Simulation summary

Compound	Space group	Case	Functional	Remark	Result	experimental value
CaO2	Cmcm	-	PBEsol	-	frequency of the lowest Γ-point optical mode (negative values denote imaginary frequencies) 27.76 1/cm	-
Al<sub>3</sub>P<sub>2</sub>As	I-4m2	-	GFN1-xTB (tight binding)	-	elastic stiffness coefficient c<sub>44</sub> 45.47 GPa; ν<sub>VRH</sub> 0.284; theoretical Vickers hardness (H<sub>v</sub>, empirical model) 5.256 GPa; polycrystalline longitudinal sound velocity 6.414 km s⁻¹; polycrystalline shear wave velocity 3.521 km s⁻¹; Debye temperature (elastic) 420.4 K	-
SrNbNO<sub>2</sub>	P4mm	-	PBEsol	-	B<sub>0</sub> 112 GPa	-
V<sub>4</sub>WAl intermetallic	P4/mmm	-	HSE06	-	computed bandgap energy 0.0 eV	-
barium technetium hydride Ba<sub>2</sub>TcH<sub>7</sub>	Cm	+2.25% shear strain between [001] and [010]	vdW-DF3-opt2	-	strain energy E<sub>s</sub> 0.186 meV atom⁻¹; shear stress τ 0.183 GPa	-
dicalcium cuprate (Ca<sub>2</sub>CuO<sub>3</sub>)	Immm	-1% uniaxial strain along [100]	r²SCAN	-	frequency of the lowest Γ-point optical mode (negative values denote imaginary frequencies) 164.9 1/cm	-
ordered Sc<sub>0.625</sub>Ga<sub>0.375</sub>N	Immm	-	PBEsol	-	mean atomic volume 11 Å³ per atom	-
lithium aluminum disulfide (LiAlS<sub>2</sub>)	I-42d	-	r²SCAN	-	mean atomic volume 20 Å³ per atom	-
copper aluminum silicide Cu<sub>2</sub>AlSi<sub>2</sub>	P-3m1	-	MACE-MPA-0 (machine-learned potential)	-	frequency of the lowest Γ-point optical mode (negative values denote imaginary frequencies) -69.37 1/cm	-
Sc2ZrCu3	P4/mmm	-	r²SCAN+SOC	-	density of electronic states g(E) within roughly 0.2 eV on either side of the Fermi level 0.884 states/eV per atom	-
KAgTiF6	P312	-	HSE06	-	computed E<sub>g</sub> (direct) 4.910 eV	-
delafossite ScCuO<sub>2</sub>	R-3m	-2.4% uniaxial strain along [0001]	PBEsol	-	mean atomic volume 13 Å³ per atom	unstrained ScCuO2 (R-3m): volume = 12.75 Å³/atom (diffraction)
francium scandium sulfide FrScS<sub>2</sub>	P6<sub>3</sub>/mmc	-	SG4	-	B<sub>0</sub> 50 GPa	-
ordered Hf<sub>0.75</sub>Zr<sub>0.25</sub>S<sub>2</sub>	C2/m	-	PBEsol	without LO-TO splitting	highest phonon wavenumber at q = 0 (without LO–TO splitting) 411 1/cm	-
zirconium ruthenium silicide ZrRu<sub>2</sub>Si<sub>2</sub>	I4/mmm	on the lattice of ZrNi2Si2	HSE06	-	computed bandgap energy 0.0 eV	-
ordered Ca<sub>2</sub>Si<sub>0.5</sub>Ge<sub>0.5</sub>O<sub>4</sub>	F222	-	PBEsol	-	harmonic mean of the directional hole effective masses 1.677 m₀; Voigt–Reuss–Hill shear modulus 44.15 GPa; VRH Young's modulus 115.7 GPa; highest Γ-point phonon frequency of the simulation cell 885.9 1/cm; ν<sub>VRH</sub> 0.310; polycrystalline longitudinal sound velocity 6.822 km s⁻¹	-
2H-YCuO<sub>2</sub>	P6<sub>3</sub>/mmc	at 2.5 GPa	PBEsol	-	frequency of the lowest Γ-point optical mode (negative values denote imaginary frequencies) 32.32 1/cm; mean κ<sub>lat</sub> (T = 300 K) 13.24 W/m-K; κ<sub>L</sub> perpendicular to c at 300 K 13.34 W/m-K; lattice thermal conductivity κ<sub>L</sub> along c at 300 K 13.05 W/m-K; directionally averaged lattice thermal conductivity at 300 K without isotope scattering 13.39 W/m-K	-
Zn<sub>3</sub>Ga intermetallic	P-1	-	HSE06	-	mean atomic volume 16 Å³ per atom	-
vanadium zinc nitride V<sub>2</sub>ZnN	R-3m	-	PET-OMat-S (machine-learned potential)	-	B<sub>0</sub> 140 GPa	-
ordered In<sub>0.2</sub>Ga<sub>0.4</sub>Al<sub>0.4</sub>As	Imm2	-	MGGAC	-	computed E<sub>g</sub> (direct) 2.061 eV	-
MgCd<sub>2</sub>Bi<sub>2</sub> intermetallic	P-3m1	-	WC	without LO-TO splitting	highest phonon wavenumber at q = 0 (without LO–TO splitting) 172 1/cm	-
magnesium iridium gallium germanide Mg<sub>3</sub>IrGa<sub>3</sub>Ge<sub>2</sub>	P-62m	-	HSE06	-	computed bandgap energy 0.0 eV	-
scandium nickel silicide Sc<sub>2</sub>Ni<sub>2</sub>Si	Immm	-	r²SCAN+rVV10	-	E<sub>f</sub> -0.7 eV per atom	-
B2 CoFe	-	-3% biaxial strain in the (111) plane	PBEsol	-	density of electronic states g(E) within roughly 0.2 eV on either side of the Fermi level 0.814 states/eV per atom; average electron speed at the Fermi level 3.552 10⁵ m/s; spin polarization around the Fermi energy -62.56 %; max. atomic spin moment m<sub>s</sub> 2.714 Bohr magnetons; strain energy E<sub>s</sub> 32.10 meV atom⁻¹; half-trace of the in-plane stress tensor (compression negative) -15.79 GPa	unstrained CoFe (ordered CsCl type, Pm-3m): ordered moment = 3.05 μB (for Fe, approximate)
lanthanum aluminum germanide La<sub>2</sub>Al<sub>3</sub>Ge	Pmm2	-	HSE06	-	mean atomic volume 24 Å³ per atom	-
Hg2SnGeSb4	I-4	-	r²SCAN	-	frequency of the lowest Γ-point optical mode (negative values denote imaginary frequencies) 20.09 1/cm	-
Mg2LaCu	F-43m	-	MACE-MPA-0 (machine-learned potential)	-	mean atomic volume 23 Å³ per atom	-
Ni6GeSi2	P-6	-	r²SCAN	-	phonon-limited basal-plane resistivity at 300 K 19.46 micro-ohm cm; phonon contribution to the c-axis resistivity at 300 K 12.84 micro-ohm cm; electron-phonon coupling strength λ 0.233; electronic mean free path ℓ at 300 K 10.15 nm	-
MgLaAg<sub>2</sub>Cu<sub>2</sub> intermetallic	P-3m1	-	PET-MAD-S 1.6 (machine-learned potential)	-	frequency of the lowest Γ-point optical mode (negative values denote imaginary frequencies) 63.44 1/cm	-
InMoO<sub>4</sub>F	C2/m	at 1.5 GPa	r²SCAN	-	computed E<sub>g</sub> (direct) 4.421 eV	-
niobium tungsten ruthenium nitride NbW<sub>2</sub>RuN<sub>4</sub>	P3m1	-	HSE06	-	density of electronic states g(E) within roughly 0.2 eV on either side of the Fermi level 0.399 states/eV per atom	-
Ti<sub>2</sub>Mn<sub>3</sub>Fe intermetallic	R-3m	on the lattice of Sc2Mn3Fe	PBEsol	-	frequency of the lowest Γ-point optical mode (negative values denote imaginary frequencies) 160.6 1/cm	-